First-principles data

MgFeO<sub>2</sub> (space group P4/mmm, tetragonal); DFT-PBE; DOS near E<sub>F</sub> (about ±0.2 eV) 0.428 states/eV per atom; avg. Fermi velocity v<sub>F</sub> 3.954 10⁵ m/s; spin polarisation near the Fermi level -58.90 %; maximum spin magnetic moment on a single atom 2.506 Bohr magnetons
ordered W<sub>0.5</sub>Mo<sub>0.5</sub>Sb (space group P-6m2, hexagonal), +1.6% isotropic strain within the (10-10) plane; revPBE; DOS near E<sub>F</sub> (about ±0.2 eV) 0.560 states/eV per atom; avg. Fermi velocity v<sub>F</sub> 4.750 10⁵ m/s
ordered Ta<sub>0.5</sub>Nb<sub>0.5</sub>S<sub>4</sub> (space group P422, tetragonal); DFT-PBEsol; DOS near E<sub>F</sub> (about ±0.2 eV) 0.246 states/eV per atom
Ta2CuAl (space group Pmmm); SCAN; DOS near E<sub>F</sub> (about ±0.2 eV) 0.483 states/eV per atom; avg. Fermi velocity v<sub>F</sub> 4.316 10⁵ m/s
Ag<sub>2</sub>In<sub>3</sub> (space group C2/m, monoclinic), at a pressure of 1 GPa; DFT (LDA) (remark: doubtful: the k-mesh, or the interpolation on it, may be too coarse); DOS near E<sub>F</sub> (about ±0.2 eV) 0.353 states/eV per atom
IrCuAl3 (space group P3m1), -3.6% biaxial strain in the (10-10) plane; DFT-PBE; DOS near E<sub>F</sub> (about ±0.2 eV) 0.210 states/eV per atom; strain-induced change in total energy 37.92 meV atom⁻¹; average in-plane stress (tensile positive) -11.03 GPa
MnFe<sub>2</sub> (space group P-3m1, trigonal), -0.75% isotropic strain within the (10-10) plane; revTPSS; DOS near E<sub>F</sub> (about ±0.2 eV) 1.045 states/eV per atom; avg. Fermi velocity v<sub>F</sub> 3.140 10⁵ m/s; spin polarisation near the Fermi level 51.46 %; maximum spin magnetic moment on a single atom 2.080 Bohr magnetons
ScHf<sub>5</sub> (space group P-62m, hexagonal); DFT (LDA); DOS near E<sub>F</sub> (about ±0.2 eV) 0.687 states/eV per atom
Co<sub>2</sub>Al<sub>3</sub> (space group R-3m, rhombohedral); DFT-PBEsol; DOS near E<sub>F</sub> (about ±0.2 eV) 0.694 states/eV per atom; spin polarisation near the Fermi level -18.83 %; maximum spin magnetic moment on a single atom 0.573 Bohr magnetons; unscreened plasma energy averaged over polarisation directions 5.706 eV; in-plane Drude plasma frequency 5.138 eV; c-axis Drude plasma frequency 6.701 eV
CaY (space group Pm-3m, cubic), uniaxial strain ∥ [110]: -3%, transverse dimensions constant; DFT-PBEsol; DOS near E<sub>F</sub> (about ±0.2 eV) 1.637 states/eV per atom; avg. Fermi velocity v<sub>F</sub> 2.390 10⁵ m/s
CoAl4 (space group C2/m), at 10 GPa; DFT (r2SCAN); DOS near E<sub>F</sub> (about ±0.2 eV) 0.345 states/eV per atom
HfSnSO (space group P3m1, trigonal); DFT (LDA); DOS near E<sub>F</sub> (about ±0.2 eV) 0.663 states/eV per atom; avg. Fermi velocity v<sub>F</sub> 3.597 10⁵ m/s
ordered Si<sub>0.5</sub>Ge<sub>0.25</sub>Sn<sub>0.25</sub> (space group P3m1, trigonal); SCAN; DOS near E<sub>F</sub> (about ±0.2 eV) 0.016 states/eV per atom
Mn3Ga (space group Pm-3n), +0.5% uniaxial strain along [111]; DFT (r2SCAN); DOS near E<sub>F</sub> (about ±0.2 eV) 0.419 states/eV per atom; spin polarisation near the Fermi level -11.52 %; maximum spin magnetic moment on a single atom 3.770 Bohr magnetons [experiment: unstrained Mn3Ga (I4/mmm): ordered moment = 2 μB (powder, for Mn, neutron diffraction)]
TiNbAlC (space group P-3m1, trigonal), [0001] axis strained uniaxially by +3.6%; SCAN; DOS near E<sub>F</sub> (about ±0.2 eV) 0.284 states/eV per atom
CoCuAl5 (space group Cm); DFT-PBEsol; DOS near E<sub>F</sub> (about ±0.2 eV) 0.370 states/eV per atom
MgCNi<sub>3</sub> (space group Pm-3m, cubic); DFT-PBE; DOS near E<sub>F</sub> (about ±0.2 eV) 0.882 states/eV per atom
LiYAuP<sub>2</sub> (space group Pmmm, orthorhombic); DFT-PBE; DOS near E<sub>F</sub> (about ±0.2 eV) 0.428 states/eV per atom
PtAg<sub>3</sub> (space group Pm-3m, cubic); DFT (r2SCAN) (remark: doubtful); DOS near E<sub>F</sub> (about ±0.2 eV) 0.266 states/eV per atom
Pd<sub>3</sub>In<sub>2</sub>PCl (space group R3m, rhombohedral), at a pressure of 2.5 GPa; DFT-PBEsol; DOS near E<sub>F</sub> (about ±0.2 eV) 0.352 states/eV per atom
TiNbSi<sub>4</sub> (space group F222, orthorhombic), -0.75% isotropic strain within the (001) plane; DFT-PBE; DOS near E<sub>F</sub> (about ±0.2 eV) 0.256 states/eV per atom
L12 TiPt<sub>3</sub>, -1.2% isotropic strain within the (001) plane; DFT-PBEsol; DOS near E<sub>F</sub> (about ±0.2 eV) 0.427 states/eV per atom; avg. Fermi velocity v<sub>F</sub> 2.671 10⁵ m/s; strain-induced change in total energy 5.471 meV atom⁻¹; average in-plane stress (tensile positive) -5.001 GPa
TaNbN2 (space group P4/mmm); DFT-PBE (remark: doubtful); DOS near E<sub>F</sub> (about ±0.2 eV) 0.480 states/eV per atom
ordered NiGe<sub>0.25</sub>Si<sub>0.75</sub> (space group R3, rhombohedral); DFT (r2SCAN); DOS near E<sub>F</sub> (about ±0.2 eV) 0.322 states/eV per atom